First-principles data

formula  space group  case  observed  method  remark  result
rhombohedral Ba₄Pd₄Li₃AgZn₄  R3m  -  -  LDA  doubtful: it includes the strain energy of another functional's geometry  ΔE_mix vs. R3m BaPdAgZn and R3m BaPdLiZn -4.662 meV atom⁻¹
cubic Mn₃Co₈Si₅  Pm3̄m  -  -  r2SCAN+rVV10  -  density of states within about 0.4 eV of the Fermi energy 0.228 states/eV per atom; spin polarization around the Fermi energy 88.44 %; largest local magnetic moment (spin contribution) 3.268 μ_B
CsInF3  R-3  O substituting for F, 1 in 18  -  r²SCAN  doubtful  M_tot per cell 0.125 μ_B; largest local magnetic moment (spin contribution) 0.025 μ_B
tetragonal FeIr₃  P4/mmm  Lu_Ir (site 1 of 2), 1/24 substitution  -  r²SCAN  -  density of states within about 0.4 eV of the Fermi energy 0.903 states/eV per atom; M_tot per cell 0.001 μ_B; largest local magnetic moment (spin contribution) 3.219 μ_B
La2PdAgGe2  P-6m2  neutral La vacancy, 24-atom cell  -  HSE06  -  density of states within about 0.4 eV of the Fermi energy 0.610 states/eV per atom
orthorhombic Sr₂Cu₃S₅  Immm  -  -  r²SCAN  -  ρ_calc 4.302 g/cm3; mean nearest-neighbour distance 2.445 Å; unit-cell parameter a 3.991 Å; cell length b 4.755 Å; cell length c 21.41 Å; mean S–neighbor distance (2 nearest neighbors) 2.322 Å
(101̄0)-oriented trigonal ScAu₂Zn₂Ga surface  P3̄m1  film thickness 11.6 Å  -  HISS  -  work function 4.54 eV
CaTaN2  R-3m  (10-10) surface, 9.1 Å film  -  HISS+SOC  -  calculated bandgap 0.00 eV
211 MAX phase V₂AlC  -  Zr_V, 1/16 substitution  -  OFR2  -  density of states within about 0.4 eV of the Fermi energy 0.552 states/eV per atom
tetragonal Co₄CuAl₅  P4/mmm  -  -  MACE-MPA-0 (machine-learned potential)  -  bulk modulus K 176 GPa
TaRh₃  -  (111) slab, ~11 Å thick  -  PBEsol  -  density of states within about 0.2 eV of the Fermi energy 0.824 states/eV per atom
tetragonal Cd₃Se₂Te  I4̄m2  neutral Teᵢ, 30-atom supercell  -  vdW-DF-cx  -  calculated largest gap near EF 0.303 eV; calculated E_gap (HOMO-LUMO) 0.303 eV
(111)-oriented cubic Ca₂RuH₆ surface  Fm3̄m  film thickness 4.1 Å  -  r2SCAN+D3(BJ)-ATM  -  VBM depth below vacuum 3.89 eV
Rb2Pt3S4  Fmmm  -  volume 25.59 Å³/atom (diffraction)  PBEsol  -  mean atomic volume 24.7 Å³/atom
Cu3Au-type PtCu₃  -  Al_Cu, 1/24 substitution  -  PBEsol  -  ΔE_sub -1.98 eV
rhombohedral TiCu₃Ni₂  R3m  -  -  OFR2  -  mean atomic volume 11.9 Å³/atom
RhTeBr  -  freestanding sheet  -  HSE06  -  conduction band minimum below the vacuum level 4.12 eV
monoclinic CoAsO₄  C2/m  freestanding sheet, layer number N = 1  -  r2SCAN+D3(BJ)  -  VBM depth below vacuum 7.76 eV
tetragonal Zr₃NbCu₂  P4/mmm  -  -  PET-MAD-S 1.6 (machine-learned potential)  -  mean atomic volume 18.3 Å³/atom
cubic ordered Ta₀.₅Nb₀.₅W  Fm3̄m  -  -  r²SCAN  -  formation enthalpy -0.07 eV/atom
tetragonal Mg₉In₂Sn  P4/mmm  Cd_Mg (site 1 of 4), 1/36 substitution  -  r²SCAN  -  ⟨d⟩ from the doped site to its 12 NNs 3.160 Å; ΔV_atom/V_atom 0.050 %
SrHgO2  R-3m  (11-20) surface, 11.5 Å film  -  HSE06  -  VBM depth below vacuum 5.30 eV
CaFePN  P4/nmm  Na substituting for Ca, 1 in 8  -  optB88-vdW  -  density of states within about 0.4 eV of the Fermi energy 0.338 states/eV per atom
monoclinic Mg₂CuInSe₄  Cm  neutral V_Se (next to 1 In and 3 Mg), 32-atom cell, μi = μi(pure element)  -  r2SCAN+D3(BJ)-ATM  -  defect formation energy 3.55 eV